crystal; symmetry; case; theory; result; expt.
SnS; P3m1, No. 156; (0001)-plane biaxial strain: -0.75%; PBEsol on HSE06 bands with spin–orbit coupling; "spherically averaged electron mobility μn (300 K) 107.4 cm² V⁻¹ s⁻¹; average electron mobility μe parallel to the strain plane at 300 K 120.9 cm² V⁻¹ s⁻¹; electron mobility perpendicular to the strained plane at 300 K 80.33 cm² V⁻¹ s⁻¹; hole mobility at 300 K averaged over x, y and z 55.93 cm² V⁻¹ s⁻¹; average hole mobility in the strained plane at 300 K 27.08 cm² V⁻¹ s⁻¹; μh (300 K, perpendicular to the strained plane) 113.6 cm² V⁻¹ s⁻¹"; "SnS (Pnma): electron mobility = 92 cm²/(V s) (single crystal, 1.7e+18 carriers per cm³, 298 K, n-type, S-deficient SnS1-x (Sn:S about 1:0.96)); unstrained SnS (Pnma): hole mobility = 90 cm²/(V s) (295 K)"
Sr3SeTe2; P-3m1; -; PBEsol on HSE06 bands with spin–orbit coupling; "spherically averaged electron mobility μn (300 K) 59.12 cm² V⁻¹ s⁻¹; mobility of electrons within the basal plane at T = 300 K 59.16 cm² V⁻¹ s⁻¹; μe,∥c (300 K) 59.04 cm² V⁻¹ s⁻¹; hole mobility at 300 K averaged over x, y and z 41.07 cm² V⁻¹ s⁻¹; hole drift mobility μp (⊥ c, T = 300 K) 49.00 cm² V⁻¹ s⁻¹; μh along c at 300 K 25.21 cm² V⁻¹ s⁻¹"; -
GaAl2P2Sb; I-4m2, No. 119; 1 GPa; PBEsol on HSE06 bands with spin–orbit coupling; "spherically averaged electron mobility μn (300 K) 398.1 cm² V⁻¹ s⁻¹; mobility of electrons within the basal plane at T = 300 K 542.1 cm² V⁻¹ s⁻¹; μe,∥c (300 K) 110.0 cm² V⁻¹ s⁻¹; hole mobility at 300 K averaged over x, y and z 627.8 cm² V⁻¹ s⁻¹; hole drift mobility μp (⊥ c, T = 300 K) 762.8 cm² V⁻¹ s⁻¹; μh along c at 300 K 357.9 cm² V⁻¹ s⁻¹"; -
YScN2; Pmmn, No. 59; (001)-plane biaxial strain: -0.75%; PBEsol on HSE06 bands with spin–orbit coupling; "spherically averaged electron mobility μn (300 K) 603.2 cm² V⁻¹ s⁻¹; average electron mobility μe parallel to the strain plane at 300 K 591.1 cm² V⁻¹ s⁻¹; electron mobility perpendicular to the strained plane at 300 K 627.4 cm² V⁻¹ s⁻¹; hole mobility at 300 K averaged over x, y and z 248.5 cm² V⁻¹ s⁻¹; average hole mobility in the strained plane at 300 K 272.8 cm² V⁻¹ s⁻¹; μh (300 K, perpendicular to the strained plane) 199.9 cm² V⁻¹ s⁻¹"; -
CsKMg2P2; P4mm, No. 99; -; PBEsol on HSE06 bands with spin–orbit coupling; "spherically averaged electron mobility μn (300 K) 204.2 cm² V⁻¹ s⁻¹; mobility of electrons within the basal plane at T = 300 K 222.2 cm² V⁻¹ s⁻¹; μe,∥c (300 K) 168.1 cm² V⁻¹ s⁻¹; hole mobility at 300 K averaged over x, y and z 15.42 cm² V⁻¹ s⁻¹; hole drift mobility μp (⊥ c, T = 300 K) 21.02 cm² V⁻¹ s⁻¹; μh along c at 300 K 4.225 cm² V⁻¹ s⁻¹"; -
MgScNO; P4/mmm; -2.4% uniaxial strain along [001]; PBEsol on HSE06 bands with spin–orbit coupling; "spherically averaged electron mobility μn (300 K) 415.6 cm² V⁻¹ s⁻¹; mean electron mobility transverse to the applied stress at 300 K 596.5 cm² V⁻¹ s⁻¹"; -
RbLiCdS2; P3m1; -; PBEsol on HSE06 bands with spin–orbit coupling; "spherically averaged electron mobility μn (300 K) 122.6 cm² V⁻¹ s⁻¹; mobility of electrons within the basal plane at T = 300 K 135.9 cm² V⁻¹ s⁻¹; μe,∥c (300 K) 95.78 cm² V⁻¹ s⁻¹"; -
SnSi2Ge3; I-4m2; -1% uniaxial strain along [001]; PBEsol on HSE06 bands with spin–orbit coupling; "spherically averaged electron mobility μn (300 K) 537.7 cm² V⁻¹ s⁻¹; electron mobility along the stress direction at 300 K 19.51 cm² V⁻¹ s⁻¹; mean electron mobility transverse to the applied stress at 300 K 796.8 cm² V⁻¹ s⁻¹; hole mobility at 300 K averaged over x, y and z 2686 cm² V⁻¹ s⁻¹; hole mobility along the stress direction at 300 K 2398 cm² V⁻¹ s⁻¹; mean transverse hole mobility μh (⊥ loading axis, T = 300 K) 2830 cm² V⁻¹ s⁻¹"; -
wurtzite CdS; P63mc; -; PBEsol on HSE06 bands with spin–orbit coupling; "spherically averaged electron mobility μn (300 K) 386.7 cm² V⁻¹ s⁻¹; mobility of electrons within the basal plane at T = 300 K 390.5 cm² V⁻¹ s⁻¹; μe,∥c (300 K) 379.0 cm² V⁻¹ s⁻¹; electron mobility along the stress direction at 300 K 379.0 cm² V⁻¹ s⁻¹; mean electron mobility transverse to the applied stress at 300 K 390.5 cm² V⁻¹ s⁻¹; hole mobility at 300 K averaged over x, y and z 23.91 cm² V⁻¹ s⁻¹"; electron mobility = 340 cm²/(V s) (wurtzite), electron mobility = 265 cm²/(V s) (in the basal plane, 295 K, drift mobility, time of flight), electron mobility = 340 cm²/(V s) (300 K, pure), hole mobility = 50 cm²/(V s) (wurtzite, 300 K)
MgGeN2; R3m, No. 160; (10-10)-plane biaxial strain: +1%; PBEsol on HSE06 bands with spin–orbit coupling; "spherically averaged electron mobility μn (300 K) 857.1 cm² V⁻¹ s⁻¹; average electron mobility μe parallel to the strain plane at 300 K 811.5 cm² V⁻¹ s⁻¹; electron mobility perpendicular to the strained plane at 300 K 948.4 cm² V⁻¹ s⁻¹; hole mobility at 300 K averaged over x, y and z 13.63 cm² V⁻¹ s⁻¹; average hole mobility in the strained plane at 300 K 4.818 cm² V⁻¹ s⁻¹; μh (300 K, perpendicular to the strained plane) 31.26 cm² V⁻¹ s⁻¹"; -
ScAl3N4; Amm2, No. 38; uniaxially strained by -0.8% along [010]; PBEsol on HSE06 bands with spin–orbit coupling; "spherically averaged electron mobility μn (300 K) 388.2 cm² V⁻¹ s⁻¹; electron mobility along the stress direction at 300 K 458.2 cm² V⁻¹ s⁻¹; mean electron mobility transverse to the applied stress at 300 K 353.2 cm² V⁻¹ s⁻¹"; -
GaAl3N4; Cm, No. 8; (001)-plane biaxial strain: -1.5%; PBEsol on HSE06 bands with spin–orbit coupling; "spherically averaged electron mobility μn (300 K) 810.4 cm² V⁻¹ s⁻¹; average electron mobility μe parallel to the strain plane at 300 K 766.9 cm² V⁻¹ s⁻¹; electron mobility perpendicular to the strained plane at 300 K 897.6 cm² V⁻¹ s⁻¹; hole mobility at 300 K averaged over x, y and z 51.94 cm² V⁻¹ s⁻¹; average hole mobility in the strained plane at 300 K 59.07 cm² V⁻¹ s⁻¹; μh (300 K, perpendicular to the strained plane) 37.68 cm² V⁻¹ s⁻¹"; Al0.75Ga0.25N (alloy, P63mc): electron mobility = 24 cm²/(V s) (film, 7.3e+18 carriers per cm³, n-type, Si-doped)
LiScRhP; F-43m, No. 216; -; PBEsol on HSE06 bands with spin–orbit coupling; "spherically averaged electron mobility μn (300 K) 120.7 cm² V⁻¹ s⁻¹; hole mobility at 300 K averaged over x, y and z 155.2 cm² V⁻¹ s⁻¹"; -
SrCdO2; R-3m, No. 166; -; PBEsol on HSE06 bands with spin–orbit coupling; "spherically averaged electron mobility μn (300 K) 176.2 cm² V⁻¹ s⁻¹; mobility of electrons within the basal plane at T = 300 K 176.7 cm² V⁻¹ s⁻¹; μe,∥c (300 K) 175.2 cm² V⁻¹ s⁻¹"; -
SrCaTe2; R-3m, No. 166; -; PBEsol on HSE06 bands with spin–orbit coupling; "spherically averaged electron mobility μn (300 K) 72.54 cm² V⁻¹ s⁻¹; mobility of electrons within the basal plane at T = 300 K 72.19 cm² V⁻¹ s⁻¹; μe,∥c (300 K) 73.25 cm² V⁻¹ s⁻¹; hole mobility at 300 K averaged over x, y and z 55.18 cm² V⁻¹ s⁻¹; hole drift mobility μp (⊥ c, T = 300 K) 53.05 cm² V⁻¹ s⁻¹; μh along c at 300 K 59.43 cm² V⁻¹ s⁻¹"; -
Cd2SeTe; P-4m2, No. 115; uniaxially strained by -0.75% along [001]; PBEsol on HSE06 bands with spin–orbit coupling; "spherically averaged electron mobility μn (300 K) 963.9 cm² V⁻¹ s⁻¹; electron mobility along the stress direction at 300 K 985.6 cm² V⁻¹ s⁻¹; mean electron mobility transverse to the applied stress at 300 K 953.1 cm² V⁻¹ s⁻¹; hole mobility at 300 K averaged over x, y and z 73.06 cm² V⁻¹ s⁻¹; hole mobility along the stress direction at 300 K 56.55 cm² V⁻¹ s⁻¹; mean transverse hole mobility μh (⊥ loading axis, T = 300 K) 81.32 cm² V⁻¹ s⁻¹"; -